Formula, Symmetry, Functional, Result, lab value
Ti7P2S2, Imm2, r²SCAN, magnetic moment 0.04 μB/atom, -
Rb2PbSnCl6, P21/c, r²SCAN+rVV10, nearest neighbours (Sn–Cl) 2.80 Å; nearest neighbours (Pb–Cl) 2.85 Å; nearest neighbours (Rb–Cl) 3.26 Å, -
lead phosphate, C2/c, r²SCAN, energy above hull 0.0 meV/atom; cohesive energy 4.99 eV/atom; density 6.80 g/cm³; formation energy with spin-orbit coupling -1.988 eV/atom, "density = 7.45 g/cm³, formation enthalpy = -620.3 kcal/mol (single crystal, 298 K)"
Ti2(PO4)2(SO4), Cc, r²SCAN, formation energy -2.52 eV/atom, -
In(NH3)(NH2)F2, P21/c, HSE, theoretical least direct gap 5.32 eV; theoretical band gap with spin-orbit coupling 5.32 eV, -
Ca3P2, Ia-3, r²SCAN+rVV10, bulk over shear modulus 2.30; longitudinal sound speed 5.82 km/s; transverse sound speed 3.05 km/s; mean sound speed 3.42 km/s; Debye temperature 328 K; minimum lattice thermal conductivity 0.69 W/(m K), -
Zr3O, R-3c, r²SCAN, states at the Fermi level 0.34 per eV per atom, -
Nd2HgO4, C2/m, r²SCAN shifted to the HSE06 gap, refractive index at 589 nm (along b) 2.05; refractive index at 589 nm (at 57° from a) 2.06; refractive index at 589 nm (at 26° from c) 2.20, -
Cs2NpTe3, Cmcm, r²SCAN+rVV10, field gradient Vzz (Cs) 4.60 ×10²¹ V/m²; field gradient's asymmetry (Cs) 0.01; quadrupole coupling size (Cs) 0.382 MHz; highest NQR line (Cs) 0.082 MHz, -
LaNiCu, Pmma, r²SCAN, quadrupole coupling size (Ni) 12.6 MHz; highest NQR line (Ni) 6.28 MHz; field gradient Vzz (Cu) 5.22 ×10²¹ V/m²; field gradient's asymmetry (Cu) 0.50; quadrupole coupling size (Cu) 27.8 MHz; highest NQR line (Cu) 14.4 MHz, -
C22H26CdN4O6, C2, r²SCAN+rVV10, theoretical band gap 4.09 eV, -
RbK2UBr6, R3, r²SCAN+U, magnetisation 0.084 T, -
molybdenum iron boride, P4/mbm, r²SCAN, shear modulus 187 GPa; Young's modulus 461 GPa; Poisson ratio 0.23; density 8.50 g/cm³; hydrostatic bulk modulus 288 GPa; universal anisotropy index 0.23, density = 8.441 g/cm³
Zn6Ga8Sn, R-3, r²SCAN, formation energy 0.11 eV/atom, -
Mg2ScO2(PO4), C2/c, r²SCAN, electron density of states mass 19 m_e; effective density of conduction states at 300 K 2.1e+21 per cm³; distance to the next conduction band 0.00 eV; hole mass 4.9 m_e; hole density of states mass 8.5 m_e; effective density of valence states at 300 K 6.3e+20 per cm³, -
IrNb3S8, C2/c, r²SCAN+rVV10, states at the Fermi level per eV per atom of its element (Ir 5d) 0.12; states at the Fermi level per eV per atom of its element (Nb 4d) 0.87; states at the Fermi level per eV per atom of its element (S 3p) 0.14, -
MnSc2Se4, C2/m, r²SCAN, magnetic moment 0.00 μB/atom, "MnSc2Se4 (Fd-3m): saturation moment per atom = 0.6786 μB (single crystal, in a saturating field, 0.5 K, pulsed-field magnetization to 23 T)"
Cu2Mn3TiS8, R-3m, r²SCAN, states at the Fermi level per eV per atom of its element (Cu 3d) 0.19; states at the Fermi level per eV per atom of its element (Mn 3d) 0.45; states at the Fermi level per eV per atom of its element (Ti 3d) 0.81; states at the Fermi level per eV per atom of its element (S 3p) 0.33, -
Fe2Ir3, R-3m, r²SCAN, absorption of a small sphere in water (400 to 700 nm) 10 μm²/μm³; absorption of a small sphere in water (700 to 1350 nm) 2.4 μm²/μm³, -
RePOCl8, Pnma, r²SCAN+rVV10, field gradient Vzz (O) 10.6 ×10²¹ V/m²; field gradient's asymmetry (O) 0.25; quadrupole coupling size (O) 6.57 MHz; highest NQR line (O) 1.95 MHz, -
La6Ir2TeSe3, C2/m, r²SCAN+rVV10, states at Fermi level with spin-orbit coupling 0.47 per eV per atom, -
EuPdCuP2, I-4m2, r²SCAN, states at the Fermi level per eV per atom of its element (Eu 5d) 0.19; states at the Fermi level per eV per atom of its element (Eu 4f) 0.79; states at the Fermi level per eV per atom of its element (Pd 4d) 0.19; states at the Fermi level per eV per atom of its element (Cu 3d) 0.087; states at the Fermi level per eV per atom of its element (P 3p) 0.22, -
Rb3SeF, Pm-3m, r²SCAN+SOC, valence split off energy 0.32 eV; valence spin splitting 0.00 meV; valence spin splitting coefficient α 0.00 eV Å; conduction spin splitting 0.00 meV; conduction spin splitting coefficient α 0.00 eV Å, -
Y3NiSi3, C2/m, r²SCAN, plasma frequency 2.20 eV; rms Fermi velocity 2.45 ×10⁵ m/s; resistivity times mean free path 27.4 ×10⁻¹⁶ Ω m²; lowest plasma frequency 1.98 eV; highest plasma frequency 2.53 eV; resistivity times mean free path along best axis 20.7 ×10⁻¹⁶ Ω m², -
Na3Pu2VSe6, C2/m, r²SCAN, field gradient Vzz (V) 1.16 ×10²¹ V/m²; field gradient's asymmetry (V) 0.30; quadrupole coupling size (V) 1.46 MHz; highest NQR line (V) 0.309 MHz, -
Sr2TbCu2GaO7, Ima2, r²SCAN, mean spins with what they induce (Cu) 0.63 μB, -
Ti6IrC4, Cmcm, r²SCAN, absorption of a small sphere in water (400 to 700 nm) 13 μm²/μm³; absorption of a small sphere in water (700 to 1350 nm) 4.7 μm²/μm³, -
C20H20I3N4O2Re, P-1, r²SCAN+rVV10, field gradient Vzz (Re) -64.6 ×10²¹ V/m²; field gradient's asymmetry (Re) 0.06; quadrupole coupling size (Re) 3030 MHz; highest NQR line (Re) 908 MHz; field gradient Vzz (O) -8.11 ×10²¹ V/m²; field gradient's asymmetry (O) 0.01, -
Cd(HSO4)2, P21/c, r²SCAN+rVV10 shifted to the HSE06 gap, onset of direct absorption at 1 per μm 7.23 eV; theoretical onset above band gap 0.77 eV; onset of direct absorption at 10 per μm 7.80 eV; direct absorption at 589 nm 0.00 per μm; efficiency of an ideal solar cell 0.5 μm thick by direct absorption 0.0 %, -
Lu2O3, R-3c, r²SCAN, elastic constant (C11) 296 GPa; elastic constant (C12) 143 GPa; elastic constant (C13) 107 GPa; elastic constant (C33) 214 GPa; elastic constant (C44) 79.0 GPa; elastic constant (C14) 8.9 GPa, -
Ba2Pt, P-3m1, r²SCAN+rVV10, absorption of a small sphere in water (400 to 700 nm) 31 μm²/μm³; absorption of a small sphere in water (700 to 1350 nm) 11 μm²/μm³, -
beta′-AgZn, Pm-3m, r²SCAN, mean Bader basin volume (Ag) 17.8 Å³; mean Bader basin volume (Zn) 13.1 Å³, -